Within HSEsol, MnBr2 (C2/m) (-0.8% biaxial strain in the (001) plane) is found to have a calculated band gap Eg of 4.2 eV. Measurements on MnBr2 (P-3m1) find a band gap of 5.1 eV (film, 2 layers, 1.7 K, scanning tunnelling spectroscopy).

W2Se3Te (P3m1, no. 156) ((0001)-plane biaxial strain: +1%) was studied in optB88-vdW, where its directionally averaged hole effective mass (harmonic mean) equals 0.962 m₀, its strain energy Es equals 2.666 meV/atom and its mean in-plane stress σ∥ (positive = tensile) equals 1.860 GPa.

In4SbAs3 (P-43m) was studied in DFT-PBE, where its E_f equals -0.2 eV atom⁻¹.

SnSiO4 (C2, no. 5) (P = 2 GPa) was studied in DFT-PBEsol, where its distance from O to its farthest first-shell neighbor equals 1.905 angstrom and its volumetric strain equals -10.16 %.

Within HSE06@PBE, SnGeN2 (Ima2) is found to have a calculated band gap Eg of 1.2 eV.

Within DFT (r2SCAN), Y4Bi3Sb (Pm-3m) (+4.5% shear strain between [110] and [001]) is found to have a lowest zone-centre optic mode frequency (negative when imaginary) of 51.74 cm⁻¹.

Within DFT-PBE, RuScP (P-62m, no. 189) ((0001)-plane biaxial strain: +1%) is found to have a cell length a of 6.626 angstrom, a c of 3.606 angstrom, a ρ of 6.430 g/cm^3, an average distance from each atom to its closest neighbor of 2.542 angstrom, a d_min(P–first shell) of 2.416 angstrom and a distance from P to its farthest first-shell neighbor of 2.713 angstrom.

Within PET-OMat-S (machine-learned potential), AuLi3Se2 (Cmme) is found to have an E_f of -0.8 eV atom⁻¹.